Crystal  Symmetry  System  observed  Theory  Remark  Result
zinc-blende InP  F-43m  neutral Cu interstitial, 32-atom cell, P-rich  -  DFT-PBE  -  defect formation energy 1.7 eV
SSe$_{2}$Zn$_{3}$  P6$_{3}$mc, #186  neutral Zn-site vacancy (next to 3 S and 1 Se), 36-atom host supercell  -  DFT-PBE  doubtful: the moment doesn't fit the electron count, so bands are partly filled on this k-mesh  net spin moment of the cell 0.625 μB; largest spin moment on one atom 0.067 μB
BrCsI$_{5}$RbSi  Imm2, #44  (010) facet, 7.9 Å slab  -  HSE06@PBE  -  calculated band gap 1.5 eV
Hf$_{2}$N$_{8}$PbSi$_{3}$  C2, #5  -  -  DFT-PBEsol  doubtful: the cell and its end members may not have kept one structure  energy of mixing from Pb3Si3N8 and Hf3Si3N8 in the C2 structure 22.34 meV/atom
α-germanium  -  (001) facet, slab thickness 7.1 Å, H-passivated  -  r²SCAN+rVV10  -  ionization energy 5.1 eV
HfZr$_{3}$C$_{4}$ (hafnium zirconium carbide)  Pm$\bar{3}$m, #221  -  -  DFT-PBE  -  density of states within about 0.4 eV of the Fermi level 0.153 states/eV per atom
RuNiSi$_{2}$ (ruthenium nickel silicide)  P2$_{1}$, #4  (001) facet, 9.1 Å slab  -  DFT-PBEsol  -  surface energy 2.1 J/m2
Rb$_{2}$CrF$_{6}$ (rubidium chromium fluoride)  Fm$\bar{3}$m, #225  -  -  revPBE  -  net moment 0.2 μB/atom
wurtzite aluminium arsenide  -  Si at the Al position, 1 in every 24 substituted  -  PET-OMat-S (machine-learned potential)  -  substitution energy 1.3 eV
carborundum (SiC)  P3m1, #156  B at the C position (site 3 of 5), 1 in every 20 substituted  -  DFT-PBE  -  lattice constant a 3.106 Å; lattice constant c 12.77 Å; mean distance from the doped site to its 4 nearest neighbours 1.957 Å; change in volume per atom 1.089 %
CuAu-I-type MnPt  -  -  ordered moment 4.3 μB (for Mn, atomically ordered)  WC  -  density of states within about 0.4 eV of the Fermi level 0.539 states/eV per atom; spin polarisation near the Fermi level -8.06 %; largest spin moment on one atom 3.805 μB
AsIn$_{3}$P$_{2}$  P$\bar{3}$m1, #164  neutral In-site vacancy (next to 3 As and 3 P), 24-site supercell, all Δμ = 0 relative to the elemental phases  -  PET-MAD-S 1.6 (machine-learned potential)  -  defect formation energy 2.5 eV
pyrite palladium diselenide  -  (100) facet, 12.4 Å slab  -  DFT-PBEsol  -  density of states within about 0.2 eV of the Fermi level 0.462 states/eV per atom
SnPbSi4Ge6  Pm  -  -  PET-OMAD-S (machine-learned potential)  -  shear modulus (Hill average) 33.24 GPa; Young's modulus (Hill average) 84.70 GPa; highest zone-centre vibration of the computed cell 443.9 cm⁻¹; energy of mixing from SnSi2Ge3 and PbSi2Ge3 in the Pmn21 structure 0.886 meV/atom; Poisson's ratio (Hill average) 0.274; longitudinal speed of sound in a polycrystal 4.589 km/s
rhombohedral AlO₃Ti  R3c, rhombohedral  -  -  MACE-MPA-0 (machine-learned potential)  -  elastic constant C44 74.76 GPa
wurtzite boron monophosphide  -  (10$\bar{1}$0) facet, 11.0 Å slab  BP (F-43m): smallest direct gap 4.25 eV (film, photo- and electroreflectance)  HSE06+D3(BJ)  -  calculated smallest direct gap 2.309 eV